At the PBEsol level, La₂O₂Te (space group I4/mmm) shows a lowest optical phonon at the zone centre (negative if imaginary) of 76.28 cm⁻¹, a mean lattice thermal conductivity at 300 K of 8.617 W/(m K), a lattice thermal conductivity across the c axis at 300 K of 10.64 W/(m K), a lattice thermal conductivity along the c axis at 300 K of 4.580 W/(m K) and a mean lattice thermal conductivity at 300 K with a single isotope of each element of 8.873 W/(m K).
According to PBEsol, PtNiCu₆ (space group P4/mmm) has a formation energy of -0.1 eV/atom.
At the vdW-DF2 level, SrGe4Se2S3 (space group Immm) (remark: doubtful) shows a mean electron effective mass of 0.25 m_e.
According to PET-OMat-S (machine-learned potential), B20 RuGe (space group P2₁3) has a volume of 15 Å³/atom.
According to HSE06, WMo3 (space group Immm) has a formation energy of 0.0 eV/atom.
At the GFN1-xTB (tight binding) level, BeCu2I4 (space group I-42m) shows an elastic constant C13 of 22.17 GPa, an elastic constant C33 of 45.36 GPa, an elastic constant C44 of 20.06 GPa, a Poisson's ratio (Hill average) of 0.270, a longitudinal speed of sound in a polycrystal of 3.008 km/s and a transverse speed of sound in a polycrystal of 1.688 km/s.
At the PBEsol level, MgZrNi₂ (space group Fm3̄m) shows a density of states within about 0.2 eV of the Fermi level of 0.707 states/eV per atom, a mean Fermi velocity of 4.599 10⁵ m/s, a Drude plasma energy (mean over directions) of 5.220 eV and a resistivity times mean free path, ρλ (mean over directions) of 8.766 10⁻¹⁶ Ω m².
At the vdW-DF3-opt2 level, CaSnS₂ (space group P4/mmm) shows a formation energy of -1.5 eV/atom.
At the rSCAN level, TaNb₂W₃C₃ (space group P3m1) shows a volume of 13 Å³/atom.
According to r²SCAN, MgCdTe₂ (space group R3m) (remark: without LO-TO splitting) has a highest zone-center phonon frequency of 251 cm-1.
At the PET-OMAD-S (machine-learned potential) level, CsMg₂GaSe₄ (space group I4̄2m) shows a volume of 28 Å³/atom.
At the PBEsol level, Ga₃Al₂As₃P₂ (space group Cm) (+1.5% shear strain between [001] and [010]) (remark: without LO-TO splitting) shows a highest zone-center phonon frequency of 426 cm-1.
At the r2SCAN+D3(BJ) level, orthorhombic CdP₂ (-1.5% uniaxial strain along [010]) shows an energy relative to the unstrained cell of 0.973 meV/atom and a uniaxial stress, positive in tension of -0.890 GPa.
According to HSE06, Y2In (space group P63/mmc) (+2.4% uniaxial strain along [1-100]) has a volume of 29 Å³/atom. In experiments on unstrained Y2In (P63/mmc), the volume is 28.26 Å³/atom (diffraction).
According to PET-OMat-S+D3(BJ) (machine-learned potential), ZrS₂ (space group P6₃mc) (+3.6% uniaxial strain along [0001]) has a volume of 23 Å³/atom.
According to AM05, rocksaline MgMoN₂ has a calculated band gap of 0.7 eV.
According to LDA, Sr₃STe₂ (space group C2/m) has a calculated band gap of 1.6 eV.
At the revM06 level, SrSc₂O₄ (space group Fd3̄m) shows a calculated band gap of 7.3 eV.
At the PET-MAD-S 1.6+D3(BJ) (machine-learned potential) level, Mg₃CdZn₂Se₆ (space group P3m1) shows a bulk modulus of 53 GPa.
According to BLYP, MnVCo6Si4 (space group C2/m) (on the lattice of MnVCo6Ga4) has a net magnetic moment of 0.8 μB/atom.
At the PBEsol level, rock salt NbC (space group Fm3̄m) shows a volume of 11 Å³/atom. Experimentally, it has a volume of 11.16 Å³/atom (diffraction).
According to HSE06, CaHfGeO5 (space group C2/c) has a calculated smallest direct gap of 5.704 eV.
At the r2SCAN+SOC level, Mg₂LaHgP₃ (space group P6₃/mmc) shows a formation energy of -0.9 eV/atom.
At the optB86b-vdW level, BeCN₂ (space group I4̄m2) (remark: without LO-TO splitting) shows a highest zone-center phonon frequency of 2127 cm-1.